Calculated properties

In the lab, TiPd (Pmma) shows a = 4.56 Å (powder, X-ray diffraction, on the paper's own axes). When B19 TiPd (space group Pmma) (-1% uniaxial strain along [001]) is calculated with r²SCAN, the lattice parameter a is 4.585 Å, the lattice parameter b is 2.781 Å, the lattice parameter c is 4.826 Å, the density ρ is 8.327 g/cc, the ⟨d_NN⟩ is 2.720 Å and the shortest Ti–X distance (X in the first shell) is 2.720 Å.
When GaAl2N3 (space group Amm2) is calculated with r²SCAN, the lattice parameter a is 4.310 Å, the lattice parameter b is 3.303 Å, the lattice parameter c is 17.16 Å, the density ρ is 4.504 g/cc and the ⟨d_NN⟩ is 1.900 Å.
When Zr3AlO (space group Cmcm) (+1.5% biaxial strain in the (001) plane) is calculated with r²SCAN, the lattice parameter a is 3.441 Å, the lattice parameter b is 11.60 Å, the lattice parameter c is 8.800 Å, the density ρ is 5.988 g/cc, the ⟨d_NN⟩ is 2.414 Å and the shortest Al–X distance (X in the first shell) is 2.840 Å.
When W2Si3Ge (space group Amm2) (+2.4% uniaxial strain along [100]) is calculated with r²SCAN, the lattice parameter a is 4.695 Å, the lattice parameter b is 4.573 Å, the lattice parameter c is 7.868 Å, the density ρ is 10.31 g/cc, the ⟨d_NN⟩ is 2.595 Å and the shortest Ge–X distance (X in the first shell) is 2.602 Å.